First-principles data

Calculations on SrBr2 (P42/mnm) (on the lattice of CaBr2) with r²SCAN yield a mean nearest-neighbour distance of 2.882 Å and a ⟨d_NN⟩ (Sr site, 6-fold coordination) of 2.906 Å.

With WC, we obtain for cobalt nickel silicide (Co2NiSi6) (P-3m1, #164) (remark: doubtful: it includes the strain energy of another functional's geometry) a formation energy per atom of -0.5 eV/atom.

Calculations on SnSSe (P3m1, #156) with r²SCAN yield a DOS near E_F (about ±0.4 eV) of 0.340 states/eV per atom.

Calculations on ordered In0.5Al0.5Sb (Pmn2_1, #31) with PBE yield a volume of 33 A^3/atom.

With HSEsol, we obtain for a sheet of hafnium titanium selenide (HfTi2Se6) (+2.4% in-plane uniaxial strain perpendicular to the shortest lattice vector, other dimensions fixed) (remark: doubtful: the step to a band edge, which was taken from another method's bands, may not hold here) a theoretical E_g of 0.3 eV.

With revPBE, we obtain for titanium tungsten carbide (Ti3WC4) (Pm-3m, #221) a theoretical E_g of 0.0 eV.

With PET-MAD-S 1.6 (machine-learned potential), we obtain for Au4C3 (R-3m) (remark: doubtful: it relaxed to a cell whose proportions differ from the given one's by over 8%) a frequency of the lowest Γ-point optical mode (negative values denote imaginary frequencies) of -219.4 cm^-1.

Calculations on gallium aluminum tin oxide (Ga2Al2SnO8) (C2/m, #12) (+3% [001] uniaxial strain, lateral dimensions fixed) with revPBE yield a direction-averaged hole mass m_h (harmonic mean) of 2.807 mₑ, an energy relative to the unstrained structure of 8.558 meV/atom and a stress along the uniaxial loading direction (positive for tension) of 7.705 GPa.

With PBE, we obtain for BaCu2PCl (I4mm) (remark: doubtful: the cell is unstable against strain in DFT) a second-order elastic constant C11 of 58.11 GPa, a second-order elastic constant C12 of 36.70 GPa, a second-order elastic constant C13 of 3.86 GPa, a second-order elastic constant C33 of 9.71 GPa and a second-order elastic constant C44 of -20.18 GPa.

With RPBE+D3, we obtain for ordered GaTe0.5Se0.5 (R3m, #160) a formation energy per atom of -0.5 eV/atom.

Calculations on barium zinc nitride (Ba2ZnN2) (I4/mmm, #139) (-1% isotropic strain within the (100) plane) with PBEsol (remark: doubtful) yield a direction-averaged hole mass m_h (harmonic mean) of 0.666 mₑ.

With PW91, we obtain for Ag4SrCTe (R3m, #160) a theoretical E_g of 0.0 eV.

With MACE-MPA-0 (machine-learned potential), we obtain for Mg3Cs2N2Se (P6/mmm, #191) a formation energy per atom of -0.2 eV/atom.

Calculations on tin lead silicide (Sn2Pb3Si3) (R3m, #160) with PBEsol yield a DOS near E_F (about ±0.2 eV) of 0.422 states/eV per atom.

Calculations on the Cu-Co-Ni compound Cu2CoNi (I-4m2, #119) with PET-OMat-S (machine-learned potential) yield an incompressibility of 172 GPa.

Calculations on ordered AlP0.25As0.75 (Pc, #7) with GFN1-xTB (tight binding) yield a Debye temperature from elastic constants of 353.6 K.

With LDA, we obtain for Zr3GeO8 (P4/mmm, #123) (at a pressure of 4.5 GPa) a lattice parameter a of 3.481 Å, a lattice constant c of 9.859 Å, a crystal density of 6.593 g/cm3, a mean nearest-neighbour distance of 2.123 Å and a ⟨d_NN⟩ (Ge site, 8-fold coordination) of 2.096 Å.

In the lab, GeS (alpha-SnS type, Pnma) shows a bulk modulus of 40.7 GPa. Calculations on rock salt germanium monosulfide (Fm-3m, #225) with MS2 yield an incompressibility of 70 GPa.

Calculations on the Co-Pt-Ni compound Co3Pt2Ni3 (P-4m2, #115) (+1.6% isotropic strain within the (001) plane) with rSCAN yield a volume of 12 A^3/atom.

With PBE+U, we obtain for the Eu-Mo-Ni compound Eu2Mo2Ni15 (R-3m, #166) a maximum atom-resolved spin moment of 6.680 μB.

As measured, GeF2 (P212121) has a volume of 16.73 Å³/atom (diffraction). Calculations on GeF2 (Pnma) with PBEsol (remark: doubtful) yield a volume of 15 A^3/atom.

Calculations on ReRu (P3m1) (-3% biaxial strain in the (0001) plane) with PBEsol yield a volume of 13 A^3/atom.

With SCAN, we obtain for ordered CuGa0.5Al0.5O2 (P-3m1, #164) (remark: doubtful) a direction-averaged hole mass m_h (harmonic mean) of 7.418 mₑ.

Calculations on SiCO4 (C222_1, #20) (at a pressure of 5 GPa) with PBE yield a lattice parameter a of 6.193 Å, a lattice parameter b of 6.195 Å, a lattice constant c of 6.115 Å, a crystal density of 2.947 g/cm3, a mean nearest-neighbour distance of 1.430 Å and a shortest C–neighbor distance in the first coordination shell of 1.387 Å.

Calculations on Co2SSe (P4mm) with LDA yield a volume of 16 A^3/atom.

With PBE, we obtain for hexagonal La2O2S (P-3m1) (+1.5% biaxial strain in the (0001) plane, other dimensions held) (remark: doubtful) a static dielectric constant κ of 19.

With PBE+D3, we obtain for gallium aluminum phosphide (GaAl2P3) (P3m1, #156) a theoretical minimum direct band gap of 2.073 eV.

Calculations on ordered Zr0.25Ti0.75O2 (C222, #21) (+2.4% isotropic strain within the (100) plane) with PBEsol yield a longest O–X distance (X = first-shell neighbor) of 2.128 Å and a strain along the (100) plane normal of -2.752 %.

As measured, unstrained ZnS (cubic, F-43m) has a = 5.41 Å (300 K). As measured, unstrained ZnS (sphalerite, F-43m) has a density of 4 g/cm³ (298 K). Calculations on zinc blende ZnS (F-43m, #216) (-1% isotropic strain within the (111) plane) with PBE yield a lattice parameter a of 5.420 Å, a crystal density of 4.066 g/cm3, a mean nearest-neighbour distance of 2.344 Å, a shortest S–neighbor distance in the first coordination shell of 2.344 Å, a longest S–X distance (X = first-shell neighbor) of 2.354 Å and a strain along the (111) plane normal of 0.605 %.

Calculations on ordered Sn0.5Ge0.5Te (C2/m, #12) with HSE06@PBE (remark: doubtful: the step to a band edge, which was taken from another method's bands, may not hold here) yield a theoretical minimum direct band gap of 0.490 eV.

Experimentally, ZrO2 (P42/nmc) has a band gap of 5.8 eV (tetragonal). Calculations on zirconium oxide (P4_2/nmc, #137) with HSE06@PBE yield a theoretical E_g of 6.1 eV.

With rVV10, we obtain for ScBP2 (P-3m1, #164) a formation energy per atom of -0.4 eV/atom.